First-principles data

Al2 Ca1 Mg1 Pt2 (P-3m1), (10-10) slab, t_film = 3.8 Å by r2SCAN → surface energy 1.6 J/m²
Au2 Ba3 O1 Sr1 (Immm) by r2SCAN (remark: doubtful: the cell and its end members may not have kept one structure) → energy of mixing from Ba4Au2O and Sr4Au2O in the I4/mmm structure -13.49 meV/atom
In1 Zn3, thin (001)-oriented layer, t ≈ 8 Å, outermost In atoms replaced with Al by HSE06 → calculated band gap 0.0 eV
Mg2Cd2ZnTe5 (I-4m2) by MACE-MPA-0 (machine-learned potential) → elastic constant C44 18.46 GPa, Poisson's ratio (Hill average) 0.335
ilmenite-type calcium stannate, rhenium substitutional on tin, on 1 of 8 sublattice sites by r2SCAN (remark: doubtful) → largest spin moment on one atom 1.735 μB
Al1 Fe1 Ir1 Mn1 (R3m), Pt incorporated on the Fe sublattice (PtFe), 1/8 substitution by mBEEF (remark: doubtful: it includes the strain energy of another functional's geometry) → substitution energy -0.2 eV
Mo1 Ni2 Si2 (P4/mbm) by PBEsol (remark: without LO-TO splitting) → highest zone-center phonon 442 cm⁻¹
potassium hexafluoropalladate(IV) (P-3m1), neutral missing K atom (VK), periodic cell with 27 atoms by r2SCAN → mean outward shift of the defect site's first shell of neighbours 0.055 Å, largest shift of a host atom 0.134 Å
Cu1 H2 O6 Se2 (P21/c), Li incorporated on the Cu sublattice (LiCu), 1/4 substitution by r2SCAN (remark: not the ground state) → lattice constant a 5.797 Å, lattice constant b 7.306 Å, lattice constant c 8.485 Å, mean distance from the doped site to its 4 nearest neighbours 2.033 Å, change in volume per atom -1.745 %
tricalcium divanadate (C2/m), Sn incorporated on the Ca sublattice (Sn_Ca) (site 2 of 2), 1/12 substitution by r²SCAN+rVV10 → calculated widest gap near the Fermi level 2.967 eV, calculated gap between filled and empty levels 2.967 eV; vs experimental value: undoped Ca3V2O8 (R3c): band gap 3.55 eV (powder, UV-vis diffuse reflectance)
chalcopyrite CdGeP2 (I-42d), Pd substituting for Ge, 6.25% Pd by r2SCAN → lattice constant a 5.753 Å, lattice constant c 10.85 Å, mean distance from the doped site to its 4 nearest neighbours 2.325 Å, change in volume per atom -0.043 %
Co1 H6 Li1 Na2 (P-3m1), neutral antisite Li on the Co sublattice (LiCo), periodic cell with 60 atoms by DD-r²SCANH → calculated gap between filled and empty levels 3.039 eV, net spin moment of the cell 2 μB, largest spin moment on one atom 0.158 μB
Cd1 Pb2 Se4 Sn1 (R3m), (11-20) slab, t_film = 10.5 Å by PET-OMAD-S (machine-learned potential) → surface energy 0.4 J/m²
BaZnIn3 (I4mm), Mg substituting for Zn, 1 in 5 by HISS → density of states within about 0.4 eV of the Fermi level 0.276 states/eV per atom
B2 cobalt monoaluminide (Pm-3m), Rh incorporated on the Co sublattice (RhCo), 1/16 substitution by r2SCAN → density of states within about 0.4 eV of the Fermi level 0.429 states/eV per atom
N3 V4 (I4/mmm) by r2SCAN → volume 9 Å³ per atom
Ag1 La6 Mg5 (Cmmm) by PBEsol → lowest optical phonon at the zone centre (negative if imaginary) 26.61 cm⁻¹
NbMo4SSe9, neutral Mo-on-Se antisite (site 2 of 5) in a sheet, 30-atom cell, from the pure elements by HSE06 (remark: doubtful: it includes the strain energy of another functional's geometry) → formation energy 3.8 eV
P2 Pd7 Sn1 (Fmmm), (110) slab, t_film = 4.0 Å by HISS → calculated band gap 0.0 eV
β-MoGe2 (I4/mmm), Sr substituting for Mo, 1 in 9 by HSE06 → substitution energy 4.0 eV
Nb1 Se1 Si1 (P4/nmm), 2D sheet, 1 monolayer by HISS+SOC → calculated band gap 0.0 eV
Cr1 Mg1 O3 (R-3) by SOGGA11 → density of states within about 0.4 eV of the Fermi level 0.514 states/eV per atom, spin polarisation near the Fermi level 99.98 %, largest spin moment on one atom 1.980 μB
Y4RuCu3 (P4/mmm), (110) surface, 9.6 Å film by LDA (remark: doubtful: it includes the strain energy of another functional's geometry) → surface energy 1.5 J/m²
Al1 Pd2 Pt1 (I4/mcm), (101) slab, t_film = 8.9 Å by r2SCAN → mean distance to the nearest neighbour 2.521 Å, distance between the film's outermost nuclei 7.062 Å, shortest distance between two atoms 2.494 Å